Simulation summary

We ran r²SCAN on Y6Ni2Cu (Immm) and found that its interband contribution to ε_2 at 0.5 eV is 66, its interband contribution to ε_2 at 0.75 eV is 49, its interband contribution to ε_2 at 1 eV is 38, its interband contribution to ε_2 at 1.25 eV is 29, its interband contribution to ε_2 at 1.5 eV is 26 and its interband contribution to ε_2 at 2 eV is 19.
When ordered Sr0.5Ca0.5Al (Cmcm) is calculated with r²SCAN, the mean atomic volume is 35 Å^3/atom.
When HfMoFe4 (F-43m) is calculated with r2SCAN+SOC, the Hf orbital moment for magnetization along the a axis is -0.011 μB, the Mo orbital moment for magnetization along the a axis is -0.038 μB and the Fe orbital moment for magnetization along the a axis is 0.039 μB.
When La2AgScTe5 (Cmc21) is calculated with r2SCAN+rVV10, the electron density-of-states effective mass is 0.79 m₀, the effective density of states in the conduction band at room temperature is 1.7e+19 per cm³, the gap to the next-higher conduction band is 0.31 eV, the effective mass (holes) is 0.38 m₀, the DOS effective mass m*_DOS (holes) is 0.46 m₀ and the effective density of states in the valence band at room temperature is 7.8e+18 per cm³.
When ordered Ta0.75Nb0.25 (P4/mmm) is calculated with r²SCAN, the mean atomic volume is 18 Å^3/atom.
When CaMgMo2O8 (I-4m2) is calculated with r²SCAN, the mean net atomic charge of Ca from Bader analysis is 1.64 e, the mean net atomic charge of Mg from Bader analysis is 1.81 e, the mean net atomic charge of Mo from Bader analysis is 2.71 e and the mean net atomic charge of O from Bader analysis is -1.11 e.
When Ir3Te2Se4 (C2/m) is calculated with r²SCAN, the mean Ir Bader volume is 18.6 Å^3, the mean Te Bader volume is 24.0 Å^3 and the mean Se Bader volume is 22.2 Å^3.
When YHfPt (P4/nmm) is calculated with r²SCAN, the colour parameter L* is 74, the a* is 4, the CIELAB b* is 7 and the CIE 1976 a,b chroma is 8.
When Li3Ag3CuF8 (C2/m) is calculated with r2SCAN+U, the electric field gradient V_zz at Cu is 27.5 ×10²¹ V/m², the copper electric field gradient (EFG) asymmetry parameter is 0.10, the unsigned quadrupole coupling constant (QCC) of Cu is 146 MHz and the frequency of the uppermost Cu NQR line is 73.2 MHz.
We ran r²SCAN on Sr2Pd9Al16 (Immm) and found that its bulk modulus K is 110 GPa.
When Sr4Nb2O9 (P1) is calculated with r²SCAN, the mean Sr Bader volume is 16.7 Å^3, the mean Nb Bader volume is 9.1 Å^3 and the mean O Bader volume is 14.5 Å^3.
We ran r²SCAN on CsTl2YF6 (R-3) and found that its mean atomic volume is 22 Å^3/atom.
We ran r²SCAN on Ni4PtAl5 (P4/mmm) and found that its shear elastic modulus is 70.8 GPa, its Young's modulus of elasticity is 188 GPa, its Poisson's ratio is 0.33, its mass density is 7.64 g/cm³, its incompressibility K is 182 GPa and its universal elastic anisotropy index is 2.6. Measurements on Ni4PtAl5 (alloy, Pm-3m) find a Young's modulus of 184 GPa (scanning acoustic microscopy and depth-sensing indentation).
When ScTiRuO6 (P-31c) is calculated with r²SCAN, the second-order elastic constant C11 is 344 GPa, the second-order elastic constant C12 is 151 GPa, the second-order elastic constant C13 is 131 GPa, the second-order elastic constant C33 is 220 GPa, the second-order elastic constant C44 is 98.4 GPa and the second-order elastic constant C15 is 8.3 GPa.
We ran r²SCAN on CaLaAgSi3 (Fmmm) and found that its PDOS(E_F) of calcium 3d orbitals per eV per atom of Ca is 0.51, its PDOS(E_F) of lanthanum 5d orbitals per eV per atom of La is 0.90, its PDOS(E_F) of lanthanum 4f orbitals per eV per atom of La is 0.080, its PDOS(E_F) of silver 4d orbitals per eV per atom of Ag is 0.045 and its PDOS(E_F) of silicon 3p orbitals per eV per atom of Si is 0.19.
When TbRuGe (Pnma) is calculated with r²SCAN, the reflectivity (450 nm) is 47 %, the reflectivity (550 nm) is 44 %, the reflectivity (633 nm) is 49 % and the reflectivity (650 nm) is 50 %.